According to AM05, Al1 S2 Sn1 [R-3m, No. 166] has a volume of 21 Å³/atom.
According to hybrid DFT (HSE06), Ga1 In1 O4 Zn1 [R3m, No. 160] (-3% uniaxial strain along [11-20]) has a volume of 12 Å³/atom.
According to PET-OMAD-S (machine-learned potential), Au2 Cl4 Zn1 [I-4, No. 82] has a volume of 24 Å³/atom.
At the DFT (PBEsol) level, C1 Ge6 Sn1 [P3m1, No. 156] (+1.5% uniaxial strain along [0001]) shows a volume of 22 Å³/atom.
According to PBEsol+D3(BJ), AlBP2 [P3m1] has a volume of 15 Å³/atom.
According to PET-OMat-S+D3(BJ) (machine-learned potential), Cu2 Ga2 S1 Se3 [C2, No. 5] has a volume of 21 Å³/atom.
According to optB88-vdW, Sr4N2HBr [R-3m] has a volume of 22 Å³/atom.
At the DFT (r2SCAN) level, TaNbNi4Al6 [I4/mmm] shows a volume of 13 Å³/atom.
At the hybrid DFT (HSE06) level, Cd4 S3 Se1 [I4/mmm, No. 139] shows a volume of 21 Å³/atom.
At the HSE12s level, D019 Ti3Ga shows a volume of 16 Å³/atom. When it is measured, the volume is 16.54 Å³/atom (diffraction).
At the DFT (r2SCAN) level, Cr1 F3 O3 Rb3 [R3, No. 146] shows a volume of 18 Å³/atom.
At the DFT (r2SCAN) level, Ir3 Ni1 Ru2 Sc6 [C2/m, No. 12] (+1% uniaxial strain along [010]) shows a volume of 16 Å³/atom.
According to DFT (r2SCAN), Pt2 W1 [Cmcm, No. 63] has a volume of 15 Å³/atom.
According to r2SCAN+rVV10+SOC, Ga2 In1 N2 Sb1 [Cm, No. 8] has a volume of 19 Å³/atom.
At the DFT (r2SCAN) level, C3 Ge4 Si3 Sn2 [P1, No. 1] shows a volume of 18 Å³/atom.
According to HSE06+D3(BJ), Bi1 Cl1 Zn1 [Cmcm, No. 63] has a volume of 27 Å³/atom.
According to DFT (r2SCAN), Sr2Ir2SnSi [P4mm] has a volume of 24 Å³/atom.
According to SevenNet-0 (machine-learned potential), Co1 Hf2 V3 [R-3m, No. 166] (+2% uniaxial strain along [11-20]) has a volume of 16 Å³/atom.
According to OFR2, Al1 N1 [P42/mnm, No. 136] (at 12 GPa) has a volume of 10 Å³/atom. Experiment gives Al1 N1 (P63mc) at ambient pressure a volume of 10.43 Å³/atom (diffraction).
At the hybrid DFT (HSE06) level, Al1 Ca1 Pt1 [P-62m, No. 189] shows a volume of 20 Å³/atom. Experiment gives Al1 Ca1 Pt1 (Pnma) a volume of 19.82 Å³/atom (293 K, diffraction).
According to SevenNet-0 (machine-learned potential), VMo5Al2 [P-4m2] has a volume of 15 Å³/atom.
According to PBEsol+D3(BJ), Al1 As1 Ga2 P2 [P3m1, No. 156] has a volume of 21 Å³/atom.
At the hybrid DFT (HSE06) level, Ba1 Cu2 Ni1 [R3m, No. 160] shows a volume of 21 Å³/atom.
According to r2SCAN+SOC, Cr3Si-type Mo3Sn (-1.6% biaxial strain in the (110) plane) has a volume of 16 Å³/atom.
According to GFN1-xTB (tight binding), Ge3 Si1 [Pmma, No. 51] (-1.5% biaxial strain in the (010) plane) has a volume of 23 Å³/atom.
At the WC level, Al1 B1 Li2 S4 [I-4, No. 82] shows a volume of 17 Å³/atom.
According to DFT (LDA), As1 Ga4 P1 Sb2 [I-4, No. 82] has a volume of 24 Å³/atom.
According to r2SCAN+D3(BJ), O2 Ta1 [P-3m1, No. 164] has a volume of 12 Å³/atom. In experiments on O2 Ta1 (I41/a), the volume is 11.31 Å³/atom (diffraction).
According to DFT (r2SCAN), O2 Te1 [P212121, No. 19] has a volume of 16 Å³/atom. As measured, it has a volume of 15.23 Å³/atom (diffraction).
At the hybrid DFT (HSE06) level, Al1 F6 Rh1 [R-3, No. 148] shows a volume of 12 Å³/atom.
According to hybrid DFT (HSE06), Ga2 Pt2 Sr1 Y1 [P-3m1, No. 164] has a volume of 22 Å³/atom.
At the hybrid DFT (HSE06) level, As3 Cd2 Cs4 Mg2 P1 [Fmm2, No. 42] shows a volume of 31 Å³/atom.